DFT results

In$_2$Ga$_4$P$_3$Sb$_3$ [Pmm2] by DFT (PBE) -> density of states within about 0.4 eV of the Fermi level 0.046 states/eV per atom
reidite (ZrSiO4) [I41/a], (001) surface, 7.8 Å film by DFT (PBEsol) -> ionization potential 7.43 eV
W [Im-3m], (110) surface, 13.5 Å film by DFT (PBEsol) -> work function 4.93 eV [lab value: work function = 5.24 eV (single crystal, (110) face, 300 K, photoemission)]
ordered Cd$_{0.4}$Zn$_{0.6}$S$_{0.6}$Se$_{0.4}$ [R3m] by PET-OMat-S (machine-learned potential) -> bulk modulus 55 GPa
Y$_2$PF$_3$ [Cmmm], Va$_\text{P}^{0}$ center, 24-atom simulation cell by HSE03 -> theoretical gap between filled and empty levels 0.000 eV
FeCl2 [R-3m], sheet, 4 layers by DFT (LDA) -> density of states within about 0.2 eV of the Fermi level 0.817 states/eV per atom, spin polarisation near the Fermi level -100 %, largest spin moment on one atom 3.439 μB
CsI$_3$ [Pnma] by DFT (PBE) -> theoretical smallest direct gap 1.934 eV [lab value: band gap = 1.79 eV (single crystal)]
(110) zinc-blende InN surface, 3.5 Å thin film by DFT (LDA) (remark: doubtful: it includes the strain energy of another functional's geometry) -> surface energy 1.35 J/m²
Ti$_3$Sb [Pm-3n], Bi$_\text{Sb}$ center, 1 out of 8 by DFT (PBEsol) -> density of states within about 0.4 eV of the Fermi level 1.516 states/eV per atom
(11-20) La$_2$O$_2$Se surface [P-3m1], 6.1 Å thin film by DFT (PBE) (remark: doubtful: it includes the strain energy of another functional's geometry) -> surface energy 0.82 J/m²
Pb$_3$CdTe$_4$ [R-3m], Sb$_\text{Cd}$ center, 1 out of 4 by DFT (PBEsol) -> substitution energy 0.77 eV
GeTeSe, two-dimensional (2D) nanosheet by DFT (PBE) -> lattice constant a 3.716 Å, lattice constant b 6.537 Å, mean distance to the nearest neighbour 2.674 Å, height between the outermost atoms 3.534 Å, mean distance from Te to its 3 nearest neighbours 2.793 Å